Simulation summary

Within r²SCANh, Cs7 Cu1 I8 O48 Sn8 (P3, No. 143) is found to have a computed band-gap energy (incl. SOC) of 1.60 eV, a crystal density of 4.68 g/cm3 and a formation energy with respect to competing phases of 75 meV atom⁻¹.
TiB2 (I41/amd) was studied in DFT (r2SCAN), where its shear modulus equals 276 GPa and its Young's modulus E equals 616 GPa. Experimentally, TiB2 (P6/mmm) has a shear modulus of 230 GPa (300 K) and a Young's modulus of 570 GPa (ceramic, commercial tile, manufacturer's static value).
Within DFT (r2SCAN), Mg1 N5 Sc2 Zr2 (I4/mmm, No. 139) (slab: large) is found to have a ΔE_H* (r2SCAN) of 0.15 eV.
YbCN2 (R-3m) was studied in DFT (r2SCAN), where its crystal density equals 6.25 g/cm3, its formation energy with respect to competing phases equals -62 meV atom⁻¹ and its cohesive energy equals 5.77 eV/atom.
Ca1 Ga1 In1 O4 (Pnma, No. 62) was studied in hybrid DFT (HSE06), where its computed band gap equals 4.00 eV.
Within r²SCAN+rVV10, Cs2 I1 Pr1 Te2 (P-3m1, No. 164) is found to have a m_e* of 0.70 m0.
Within r²SCAN+rVV10, the (101) surface of CsCd2F5·2H2O (Immm) is found to have a surface energy σ of 0.48 J m⁻².
a Ge10 Os4 Y5(1 0 0) slab (P4/mbm, No. 127) was studied in DFT (r2SCAN), where its surface energy σ equals 1.46 J m⁻².
Bi12 O24 Pt1 Ru1 Y2 (P1, No. 1) was studied in hybrid DFT (HSE06), where its computed band gap equals 1.67 eV.
Zn2InAsTe2 (Imm2) was studied in r²SCAN+rVV10, where its donor level depth E_C − E_D (hydrogenic model) equals 7.8 meV, its effective donor Bohr radius a_D equals 77.2 Å and its static permittivity ε_s in the screened Coulomb potential of a point charge equals 12.0.
a hR24-tungsten triboride(10-14) slab was studied in DFT-PBEsol, where its surface energy σ equals 3.59 J m⁻².
Within DFT (r2SCAN), CdPdIn2Te4 (I-42m) is found to have a crystal density of 5.91 g/cm3, a formation energy with respect to competing phases of 105 meV atom⁻¹, a cohesive energy of 2.78 eV/atom and a DOS at E_F of 0.02 per eV per atom.
P6 Sn3 Te2 Zn5 (I-43m, No. 217) was studied in DFT (r2SCAN), where its shear modulus equals 38 GPa and its Young's modulus E equals 96 GPa.
Within DFT (r2SCAN), the (011) surface of TiO(SO4) (Pnma) is found to have a surface energy σ of 0.45 J m⁻².
Within hybrid DFT (HSE06), Ca9 O12 Sc2 (P-3m1, No. 164) is found to have a volume of 13.8 Å3/atom.
Within DFT-PBEsol, Al6 Rb7 Si6 (Fmmm, No. 69) is found to have a bulk modulus K of 6 GPa.
Within DFT (r2SCAN), iron (Fmmm, No. 69) is found to have a crystal density of 7.54 g/cm3, a formation energy with respect to competing phases of 103 meV atom⁻¹, a cohesive energy of 4.56 eV/atom and a DOS at E_F of 0.70 per eV per atom. In the lab, Fe (Im-3m) shows a density of 7870 kg/m³ (at STP) and a cohesive energy of 4.29 eV per atom (0 K).
Mo1 N5 Ti4 (I4/mmm, No. 139) was studied in DFT (r2SCAN), where its maximum local magnetic moment equals 0.43 μ_B, its magnetic polarization J equals 0.00 T, its abs((N_↑ − N_↓)/(N_↑ + N_↓)) at E_F equals 0.00 % and its min(E_non-FM) − E_FM equals -14 meV per magnetic atom.
Within r²SCAN+D4, scandium(III) telluride (R-3m, No. 166) is found to have a volume of 30.2 Å3/atom. In the lab, Sc2Te3 (Fddd) shows a volume of 29.41 Å³/atom (298 K, diffraction).
Ni2 Ru1 Ta1 (Cmcm, No. 63) was studied in DFT (r2SCAN), where its maximum local magnetic moment equals 0.33 μ_B, its magnetic polarization J equals 0.18 T, its abs((N_↑ − N_↓)/(N_↑ + N_↓)) at E_F equals 48 % and its min(E_non-FM) − E_FM equals 5 meV per magnetic atom.
Within DFT (r2SCAN), a Bi12 O28 Re1 Rh1 Ta2(1 0 1) slab (P1, No. 1) is found to have a surface energy σ of 0.51 J m⁻².
Within r²SCAN+rVV10, ordered GeSe0.5S1.5 (P42/nmc, No. 137) is found to have a volume of 23.9 Å3/atom.
Within DFT-PBEsol, BaBiO3 (P-1) is found to have a computed minimum direct band gap of 2.23 eV.
Within DFT (r2SCAN), a Ru4 Sc3 W1(0001) slab (R-3m, No. 166) is found to have a surface energy σ of 2.37 J m⁻².
The point defect Au_i in scheelite hafnium germanate was studied in the study of a defect (r²SCAN, against HSE06's band edges), where its defect formation energy at mid-gap under the most favorable growth conditions equals 7.73 eV and its formation energy of interstitial Au at mid-gap, referenced to elemental Au equals 7.73 eV.
Within DFT (r2SCAN), B16 Mg1 N16 (P-6m2, No. 187) is found to have a crystal density of 1.07 g/cm3, a formation energy with respect to competing phases of 67 meV atom⁻¹ and a cohesive energy of 6.65 eV/atom.
Within DFT (r2SCAN), O12 Re1 Sm6 (R-3, No. 148) is found to have a crystal density of 7.72 g/cm3 and a formation energy with respect to competing phases of 4 meV atom⁻¹.
The (010) surface of Y2Bi4O8Te (Cmmm) was studied in r²SCAN+rVV10, where its work function φ equals 4.95 eV.
Within DFT (r2SCAN), Ga1 Ni1 Ta1 (Pnma, No. 62) is found to have an enthalpy of formation of -0.35 eV/atom.
As1 Cu5 Pt6 (Immm, No. 71) was studied in DFT (r2SCAN), where its enthalpy of formation equals -0.20 eV/atom.
Within the study of a defect in DD-RSH-CAM (with r²SCAN+rVV10's lattice and size correction), the point defect N_O in lutetium oxyselenide (P63/mmc, No. 194) is found to have a depth of the defect donor level below the conduction band edge (DD-RSH-CAM functional) of 3.38 eV, a defect acceptor ionization energy E_A − E_V from DD-RSH-CAM of 0.51 eV and a DD-RSH-CAM depth of the defect's deepest level from the nearer band edge of 0.51 eV.
The (112) surface of Fe3Ni (Cmmm) was studied in DFT (r2SCAN), where its surface energy σ equals 2.40 J m⁻².